Simulation summary

compound & space group & system & theory & bulk resistivity at room temperature [micro-ohm cm] & experimental value \\
\hline
ScZrP2 & P4/mmm & - & DFT-PBEsol & 17.1 & - \\
HfZr2N2 & Immm & - & DFT (r2SCAN) & 40.4 & - \\
Zr2TiC3 & I4/mmm & - & DFT-PBEsol & 22.6 & - \\
Sc4P3Se & I4/mmm & - & DFT-PBEsol & 14.4 & - \\
Ti4AuC2S & P-6m2 & - & DFT (r2SCAN) & 71.4 & - \\
TaRu4Al3 & Pmmm & - & DFT (r2SCAN) & 12.3 & - \\
TaZrVN3 & P3 & - & DFT-PBEsol & 44.5 & - \\
TaNi3 & P63/mmc & - & DFT (r2SCAN) & 33.7 & - \\
Sc3Zn2Sn & P4/mmm & - & DFT (r2SCAN) & 33.2 & - \\
V2AlC & R-3m & keeping the Ti2AlC lattice & DFT (r2SCAN) & 65.6 & unstrained V2AlC (MAX phase): resistivity 25 μΩ cm (300 K, residual resistivity ratio 7.1) \\
RbSrMg4 & F-43m & keeping the BaSrMg4 lattice & DFT-PBEsol & 30.2 & - \\
LaYGaSn & Amm2 & - & DFT (r2SCAN) & 68.4 & - \\
La2Rh3Ge & R-3m & keeping the Y2Rh3Ge lattice & DFT (r2SCAN) & 24.3 & - \\
MgAgSn & F-43m & - & DFT (r2SCAN) & 7.7 & - \\
Sc4Au3 & R-3m & - & DFT-PBEsol & 127.8 & - \\
PtTiGeSi & Pmn21 & - & DFT (r2SCAN) & 58.1 & - \\
BaYAu2 & P4/mmm & on the lattice of BaCaAu2 & DFT (r2SCAN) & 29.8 & - \\
NbPdAl & I4mm & keeping the NbPdGa lattice & DFT (r2SCAN) & 12.6 & - \\
Sr2CdAu & Amm2 & - & DFT-PBEsol & 21.9 & - \\
TaMo7 & Im-3m & - & DFT-PBEsol & 4.7 & - \\
La4CS2 & Cmmm & - & DFT (r2SCAN) & 54.1 & - \\
Sc2HfS4 & Cmmm & - & DFT-PBEsol & 37.6 & - \\
ScTi3 & Cmcm & - & DFT-PBEsol & 47.1 & - \\
Hf2GeN & P63/mmc & - & DFT (r2SCAN) & 19.1 & - \\
Pd2CuAl3 & P-3m1 & - & DFT-PBEsol & 7.6 & - \\
RuO2 & P42/mnm & (110)-plane biaxial strain: +2% & DFT (r2SCAN) & 32.1 & unstrained RuO2 (P42/mnm): resistivity 36.1 μΩ cm (single crystal, 300 K) \\
Ag3Zn & Pm-3m & - & DFT (r2SCAN) & 4.8 & - \\
Nb6CN5 & P-31m & - & DFT (r2SCAN) & 24.9 & - \\
SrCdZn2Sn & Imm2 & - & DFT-PBEsol & 21.1 & - \\
TaNbW2 & Fm-3m & - & DFT (r2SCAN) & 6.3 & - \\
W2RhNi & Pmm2 & - & DFT (r2SCAN) & 15.0 & - \\
Sc2RuIr & P4/mmm & - & DFT (r2SCAN) & 3.9 & - \\